First-principles data

Experimentally, GeTe (R3m) has a formation enthalpy of -33.4 kJ/mol, or -0.173 eV/atom (298 K).
Q: What does r2SCAN give for alpha-GeTe [R3m, No. 160]?
A: The energy of formation is -0.03 eV/atom.

Task: estimate the HSE06 result for NaSrPdAlS4 [I-4].
Answer: energy of formation -1.33 eV/atom

Q: What does r2SCAN give for triclinic La4Ti26N39 [P1, No. 1]?
A: The energy of formation is -1.61 eV/atom.

Task: estimate the r²SCAN+rVV10 result for monoclinic NaBiTeS [P2_1/m, No. 11].
Answer: energy of formation -0.74 eV/atom

When CoGa3 (P42/mnm) is measured, the formation enthalpy is -117.6 kJ/mol (powder, 298 K, direct synthesis calorimetry).
Task: estimate the r2SCAN result for orthorhombic CoGa3 [Cmmm, No. 65].
Answer: energy of formation -0.15 eV/atom

Q: What does r²SCAN+rVV10 give for Ag3InF6 [R3]?
A: The energy of formation is -1.82 eV/atom.

Task: estimate the r2SCAN result for Ni3In2Sn [P-6m2].
Answer: energy of formation -0.24 eV/atom

Q: What does r2SCAN give for trigonal Nb3Pt2B7 [P-3m1, No. 164]?
A: The energy of formation is -0.51 eV/atom.

Q: What does HSE06 give for triclinic Sr2ZrSnSi2O10 [P-1, No. 2]?
A: The energy of formation is -2.93 eV/atom.

Task: estimate the r2SCAN result for Mg3Pt6Ga2Bi [I4/mmm].
Answer: energy of formation -0.73 eV/atom

Task: estimate the PBEsol result for Ti3C [P-3m1].
Answer: energy of formation -0.47 eV/atom

Q: What does r²SCAN+rVV10 give for Cs2RbAl2AsSe3 [Pnma]?
A: The energy of formation is -1.19 eV/atom.

Task: estimate the r²SCAN+rVV10 result for Ba4Sc7HfZr4AsS23 [P1].
Answer: energy of formation -2.11 eV/atom

Task: estimate the r2SCAN result for hexagonal Ti2Mn3Co [P6_3/mmc, No. 194] (NSP calculation).
Answer: energy of formation -0.04 eV/atom

Measurements on CuTe (Pmmn) find a formation enthalpy of -6 kcal/mol (298 K).
Q: What does r²SCAN+rVV10 give for CuTe [P-3m1]?
A: The energy of formation is -0.06 eV/atom.

Q: What does r2SCAN give for hexagonal CaZnS2 [P6_3mc, No. 186]?
A: The energy of formation is -1.55 eV/atom.

Q: What does r²SCAN+U+rVV10 give for monoclinic HfTaMoO6 [P2_1/c, No. 14]?
A: The energy of formation is -3.08 eV/atom.

Task: estimate the r2SCAN result for KNiGa4Ge2 [P4/mmm].
Answer: energy of formation -0.17 eV/atom

Task: estimate the r²SCAN+U result for rhombohedral Li2BaMg6Ti6O20 [R-3, No. 148].
Answer: energy of formation -3.12 eV/atom

Task: estimate the r2SCAN result for CrTi2N3 [Immm].
Answer: energy of formation -1.55 eV/atom

Task: estimate the HSE06 result for monoclinic LiBe2InTe4 [Pc, No. 7].
Answer: energy of formation -0.61 eV/atom

Task: estimate the r²SCAN+rVV10 result for triclinic GeTa2O6 [P-1, No. 2].
Answer: energy of formation -2.72 eV/atom

Q: What does r2SCAN give for NaGa7Hf2N10 [P3m1]?
A: The energy of formation is -0.92 eV/atom.

Q: What does r2SCAN give for orthorhombic CsTa3MoSi8N16 [Pmm2, No. 25]?
A: The energy of formation is -1.21 eV/atom.

Task: estimate the r2SCAN result for tetragonal ScZrPd [P4/nmm, No. 129].
Answer: energy of formation -0.54 eV/atom

Task: estimate the r2SCAN result for triclinic NaLi5Nb2Si8O24 [P1, No. 1].
Answer: energy of formation -2.85 eV/atom

Task: estimate the r²SCAN+rVV10 result for monoclinic WTeS [Cm, No. 8].
Answer: energy of formation -0.47 eV/atom

Task: estimate the r2SCAN result for tetragonal Si39C41 [P-42m, No. 111].
Answer: energy of formation -0.25 eV/atom

Q: What does r2SCAN give for Ba6HfO8 [Fm-3m]?
A: The energy of formation is -3.00 eV/atom.

Task: estimate the optB86b-vdW result for Ga3Te2S [Cm].
Answer: energy of formation -0.43 eV/atom

Task: estimate the r²SCAN+rVV10 result for monoclinic Tl2ThBr6 [P2_1/c, No. 14].
Answer: energy of formation -1.54 eV/atom

In the lab, GeS2 (P21/c) shows a formation enthalpy of -125 kJ/mol (at 298 K, by fluorine bomb calorimetry).
Q: What does r²SCAN+D4 give for tetragonal GeS2 [P4_2/nmc, No. 137]?
A: The energy of formation is -0.38 eV/atom.